1. 2H-CuScO2 in P63/mmc: PBEsol static permittivity 13.5
2. CuCsO₂ in Cmcm, -1.5% biaxial strain in the (001) plane: PBEsol (remark: doubtful) static permittivity 7.0
3. Al₃PAs₂ in P3m1, +1.5% biaxial strain in the (0001) plane: PBEsol static permittivity 11.4
4. Y2O2Te in I4/mmm: PBEsol static permittivity 22.7
5. tetragonal PbTiO3 in P4mm: PBEsol (remark: doubtful) static permittivity 77.6 [lab value: static permittivity = 200 (perovskite, approximate value)]
6. C (carbon) in Fd3̄m, +1% biaxial strain in the (111) plane, other dimensions held: PBEsol static permittivity 5.9 [lab value: unstrained C (diamond, Fd-3m): static permittivity = 5.5 (298 K)]
7. In₂Sc₂YN₅ in Immm, -0.8% biaxial strain in the (001) plane: PBE (remark: doubtful) static permittivity 56.0
8. rock salt barium monosulfide, +1.5% biaxial strain in the (001) plane, other dimensions held: PBEsol static permittivity 15.5 [lab value: unstrained BaS (Fm-3m): static permittivity = 11.3]
9. SnHfSi₂O₈ in I4̄m2: PBEsol static permittivity 11.8
10. Zn₃HgS₄ in P3m1, -0.75% biaxial strain in the (0001) plane: PBE (remark: doubtful) static permittivity 11.8
11. FeMgBaH₆ in F4̄3m: PBEsol static permittivity 79.2
12. AlN (aluminium nitride) in F4̄3m: PBE static permittivity 8.7 [lab value: AlN (F-43m): static permittivity = 8.07 (film, from the ellipsometric dielectric function)]
13. alpha-quartz silicon(IV) oxide in P3₂21: r2SCAN+D3(BJ)-ATM static permittivity 4.5 [lab value: static permittivity = 4.34 (quartz, single crystal, 290 to 295 K, at 30 MHz)]
14. 4H-carborundum, at 4 GPa: PBEsol static permittivity 10.5 [lab value: SiC (4H, P63mc) at ambient pressure: static permittivity = 9.66 (300 K)]
15. Zn₂SSe in P3m1, -1.5% biaxial strain in the (0001) plane: LDA static permittivity 9.1
16. YSeH in P6̄m2, +0.5% biaxial strain in the (0001) plane: PBE static permittivity 14.7